DFT results

BaCu$_{2}$Al [P6$_{3}$/mmc]
functional: PET-OMat-S (machine-learned potential)
bulk modulus: 46 GPa

SrGaAlS$_{4}$ [P4/nbm]
functional: HSE06
computed smallest direct gap: 4.082 eV

V$_{2}$Ru$_{2}$Co$_{3}$Pt [Fmmm]
functional: SevenNet-l3i5 (machine-learned potential)
shear modulus (Hill average): 81.99 GPa
Young's modulus (Hill average): 222.1 GPa
highest zone-centre vibration of the computed cell: 282.3 cm⁻¹
energy of mixing from VRuPt2 and VRuCo2 in the P4/mmm structure: 7.430 meV/atom
Poisson's ratio (Hill average): 0.354
longitudinal speed of sound in a polycrystal: 5.736 km/s

cubic spinel germanium(IV) nitride, [111] axis strained uniaxially by -1.5%
functional: PBEsol
energy relative to the unstrained cell: 3.615 meV/atom
uniaxial stress, positive in tension: -7.780 GPa

Na$_{2}$AuH$_{5}$ [I4mm]
functional: PBEsol
volume: 12.3 Å³/atom

CaMgSe$_{2}$ [P4/mmm]
functional: PBEsol
elastic Debye temperature: 353.1 K

Na$_{2}$Pb$_{2}$Se$_{3}$ [C2/m]
functional: r²SCAN
formation energy: -0.89 eV/atom

SrCuAg [P-6m2]
functional: rSCAN
computed band gap: 0.00 eV

RbK2LaBr6 [R3], +1% biaxial strain in the (0001) plane
functional: PBEsol
remark: without LO-TO splitting
highest zone-center phonon: 159 cm-1

AlGaAs2O8 [I-4m2]
functional: r2SCAN+D3(BJ)
computed band gap: 3.15 eV

WAlO4 [Cmmm]
functional: AM05
volume: 10.0 Å³/atom
measured: WAlO4 (C2/m): volume 9.78 Å³/atom (diffraction)

In2Ga2As3P [C2]
functional: HSE06
mean distance from P to its 4 nearest neighbours: 2.476 Å
mean distance from As to its 4 nearest neighbours: 2.548 Å

ordered KMgP$_{0.5}$Sb$_{0.5}$ [P4mm]
functional: PBEsol
shear modulus (Hill average): 18.39 GPa
Young's modulus (Hill average): 45.26 GPa
elastic constant C11: 66.12 GPa
elastic constant C12: 8.33 GPa
elastic constant C13: 15.82 GPa

ZrPd$_{2}$P$_{2}$ [P$\bar{3}$m1]
functional: PET-OMat-S (machine-learned potential)
shear modulus (Hill average): 52.77 GPa
Young's modulus (Hill average): 140.9 GPa
elastic constant C11: 212.6 GPa
elastic constant C12: 111.9 GPa
elastic constant C13: 109.0 GPa
elastic constant C33: 197.9 GPa

Sc3BiSeTe5 [Cm], +1% biaxial strain in the (100) plane
functional: rVV10
computed band gap: 0.64 eV

MgAlIn$_{2}$ [I$\bar{4}$m2], -1.5% isotropic strain within the (001) plane
functional: HSE06
density of states within about 0.2 eV of the Fermi level: 0.352 states/eV per atom
mean Fermi velocity: 13.77 10⁵ m/s
mean in-plane stress, positive in tension: -1.447 GPa

BaZnOSe [P63mc], on the lattice of BaZnOS
functional: r2SCAN+D3(BJ)
lowest optical phonon at the zone centre (negative if imaginary): 57.36 cm⁻¹
mean electronic relative permittivity: 5.032
long-wavelength refractive index (mean over directions): 2.243
birefringence (extraordinary less ordinary index): -0.236

TaW$_{4}$ [I4/mmm]
functional: PBEsol
resistivity times mean free path, ρλ (in the basal plane): 11.89 10⁻¹⁶ Ω m²
resistivity times mean free path, ρλ (along c): 12.64 10⁻¹⁶ Ω m²
Poisson's ratio (Hill average): 0.296
longitudinal speed of sound in a polycrystal: 5.066 km/s
transverse speed of sound in a polycrystal: 2.726 km/s
elastic Debye temperature: 359.6 K
measured: Ta0.20W0.80 (alloy, A2 (bcc), Im-3m): Debye temperature 354 K (calorimetric, low-temperature limit)

InAuCu$_{2}$Sn$_{8}$ [I4/mmm]
functional: MACE-MPA-0 (machine-learned potential)
lowest optical phonon at the zone centre (negative if imaginary): 29.61 cm⁻¹

Li$_{3}$SeO$_{4}$F [P$\bar{4}$3m]
functional: WC
electron effective mass: 0.71 m_e

Sr2ZrPbO6 [P21/c]
functional: PBEsol
remark: doubtful
hole mass (harmonic mean over directions): 1.242 m_e

LaNaO$_{2}$ [R$\bar{3}$m], lattice fixed to that of LaCuO$_{2}$
functional: HSE06
computed smallest direct gap: 3.093 eV

SbSe$_{2}$S$_{3}$F [P1], lattice fixed to that of AsSe$_{2}$S$_{3}$F
functional: HSE06+D3(BJ)
remark: doubtful: it relaxed to a cell whose proportions differ from the given one's by over 8%
computed band gap: 1.07 eV

Mn$_{4}$PtNi [Cmmm]
functional: PBEsol
remark: doubtful
longitudinal speed of sound in a polycrystal: 5.372 km/s
transverse speed of sound in a polycrystal: 3.259 km/s
elastic Debye temperature: 472.4 K

Hf$_{4}$SnPbAs$_{6}$ [I$\bar{4}$2m], under biaxial strain of +1.6% in the (100) plane, other dimensions fixed
functional: PBEsol
mean distance to the nearest neighbour: 2.772 Å
shortest distance from Sn to its first shell of neighbours: 2.704 Å
longest distance from Sn to its first shell of neighbours: 3.030 Å

L12 MnPt$_{3}$ [Pm$\bar{3}$m]
functional: MGGAC
density of states within about 0.4 eV of the Fermi level: 0.608 states/eV per atom
spin polarisation near the Fermi level: 9.01 %
largest spin moment on one atom: 4.061 μB
measured: ordered moment 3.6 μB (Cu3Au type, for Mn, 77 K, atomically ordered)

Sc$_{3}$Co$_{6}$CdIn$_{2}$ [C2/m]
functional: BEEF-vdW
density of states within about 0.4 eV of the Fermi level: 0.924 states/eV per atom

AlHfZn [I4mm]
functional: r2SCAN+rVV10
volume: 16.7 Å³/atom

Hg$_{3}$STe$_{2}$ [Imm2]
functional: HSE06
computed band gap: 0.00 eV

Ti2TaAl3 [Cmmm]
functional: PBEsol
volume: 15.9 Å³/atom

LaAu2Sn2 [I4/mmm]
functional: WC
formation energy: -0.62 eV/atom

MgNb2Ni3 [P4/mmm], -1.6% biaxial strain in the (001) plane
functional: PBEsol
remark: without LO-TO splitting
highest zone-center phonon: 293 cm-1